{"compound": "InScSe3", "space_group": "P63/mmc", "system": "(11-20) surface, 6.5 Å film", "method": "DFT-PBE", "remark": "doubtful: it includes the strain energy of another functional's geometry", "surface energy [J/m2]": 0.36}
{"compound": "intermetallic Ni3Sn(100) slab", "space_group": "Pmmn", "system": "4.2 Å film", "method": "DFT-PBEsol", "mean distance to the nearest neighbour [Å]": 2.486, "distance between the film's outermost nuclei [Å]": 2.580, "shortest distance between two atoms [Å]": 2.433}
{"compound": "GePbSSe(100) slab", "space_group": "Pmn2_1", "system": "6.1 Å film", "method": "DFT (LDA)", "electron affinity [eV]": 4.40}
{"compound": "ZnS", "system": "(10-10) film, about 13 Å thick", "method": "DFT-PBE", "ionization energy [eV]": 6.01}
{"compound": "O8SiSnZr2", "space_group": "I-4m2", "method": "DFT-PBE", "lattice constant a [Å]": 6.803, "lattice constant c [Å]": 6.438, "density [g/cm³]": 5.096, "mean distance to the nearest neighbour [Å]": 1.857, "shortest distance between two atoms [Å]": 1.660}
{"compound": "HfO4Si", "space_group": "Cmmm", "system": "Sb replacing Si, 1 in 4", "method": "DFT-PBEsol", "lattice constant a [Å]": 6.491, "lattice constant b [Å]": 6.545, "lattice constant c [Å]": 3.016, "mean distance from the doped site to its 6 nearest neighbours [Å]": 2.101, "change in volume per atom [%]": 5.723}
{"compound": "tin silicide SnSi3", "space_group": "P3m1", "method": "DFT-r2SCAN", "volume [Å³/atom]": 23.5}
{"compound": "calcium copper phosphide CaCuP", "space_group": "P6_3/mmc", "method": "DFT (LDA)", "density of states within about 0.2 eV of the Fermi level [states/eV per atom]": 0.163}
{"compound": "M'-O4TaY(010) slab", "space_group": "P2/c", "system": "5.4 Å film", "method": "DFT-PBEsol", "surface energy [J/m2]": 0.68}
{"compound": "zirconium titanium molybdenum nitride Zr3Ti10Mo2N15", "space_group": "P1", "system": "close pair", "method": "DFT-PBEsol", "density of states within about 0.4 eV of the Fermi level [states/eV per atom]": 0.397}
{"compound": "β-NOTa", "space_group": "P2_1/c", "system": "Se replacing N, 1 in 8", "method": "DFT-PBEsol", "theoretical widest gap near the Fermi level [eV]": 1.454, "theoretical gap between filled and empty levels [eV]": 0.000, "experiment": "undoped NOTa (P21/c): band gap = 2.5 eV (approximate value)"}
{"compound": "zinc-blende GaSb", "space_group": "F-43m", "system": "(110) surface, 17.6 Å film", "method": "DFT-PBE", "ionization energy [eV]": 4.46, "experiment": "ionisation energy = 4.79 eV (single crystal, (110) face, 1x1 surface)"}
{"compound": "wurtzite AlAs", "space_group": "P6_3mc", "system": "Ge replacing Al, 1 in 24", "method": "DFT-r2SCAN", "theoretical widest gap near the Fermi level [eV]": 1.336, "theoretical gap between filled and empty levels [eV]": 0.000, "experiment": "undoped AlAs (cubic, F-43m): band gap = 2.16 eV (indirect)"}
{"compound": "Zn2SnGeO6", "space_group": "R3", "system": "neutral Sn vacancy, 40-atom cell, from the pure elements", "method": "DFT (LDA)", "remark": "doubtful: it includes the strain energy of another functional's geometry", "defect formation energy [eV]": 9.44}
{"compound": "B2 AlFe", "method": "LDA (VWN)", "net moment [μB/atom]": 0.33}
{"compound": "zirconium indium carbide Zr2InC", "space_group": "P6_3/mmc", "system": "under -3% of biaxial strain in the (0001) plane (on the ordered crystal's own axes)", "method": "DFT-PBEsol", "lattice constant a [Å]": 3.225, "lattice constant c [Å]": 15.19, "experiment": "unstrained Zr2InC (P63/mmc): a = 3.349 Å (powder, X-ray diffraction)"}